Y5Ga2Sb2 (Cmce) by r2SCAN+rVV10 → calculated energy gap 0.0 eV
MgCuAl2 (Cmcm) by r²SCAN → average volume per atom 16 Å^3/atom [experimental value: volume 16.55 Å³/atom (diffraction)]
RbTe (P6₃/mmc, No. 194) by r2SCAN+rVV10 → average volume per atom 45 Å^3/atom
Mg2InN (P63/mmc) by r²SCAN → r.m.s. velocity on the Fermi surface 7.74 10⁵ m/s, a-axis plasma energy ħω_p 5.80 eV, unscreened plasma frequency along b 5.80 eV, ω_p,c 2.04 eV
Nb₂CP MAX phase by r²SCAN → formation enthalpy -0.9 eV per atom
Sc₃InO₆ (Cmc2₁, No. 36) by r²SCAN → calculated smallest direct gap 3.48 eV
MnNi3Ge2 (P63/mmc) by r²SCAN → average volume per atom 12 Å^3/atom
Sc₃Se₃S (Cm, No. 8) by r²SCAN → bulk elastic modulus 63 GPa
SrTeO₃ (strontium tellurite) (R3̄, No. 148) by r²SCAN → ρ 4.38 g cm⁻³, energy relative to competing phases 24 meV atom⁻¹, cohesive energy per atom 4.60 eV per atom [experimental value: SrTeO3 (phase not stated): density 4.82 g/cm³]
LiSc3Cu8 (R3m) by r²SCAN → bulk elastic modulus 109 GPa
NdAu6Si2 (P4/mmm) by r²SCAN → bulk elastic modulus 130 GPa
HfMoSb₄ (Cm, No. 8), temperature: 300, mass of: Hf, mass: 96.0 by Boltzmann equation in r2SCAN, with Hf's mass set to 96 (remark: without scattering by electrons) → b-axis lattice thermal conductivity at room temperature (BTE, r2SCAN) with the atomic mass of one element changed 7.02 W m-1 K-1, c-axis lattice thermal conductivity at room temperature from the Boltzmann transport equation in r2SCAN with the atomic mass of one element altered 7.67 W m-1 K-1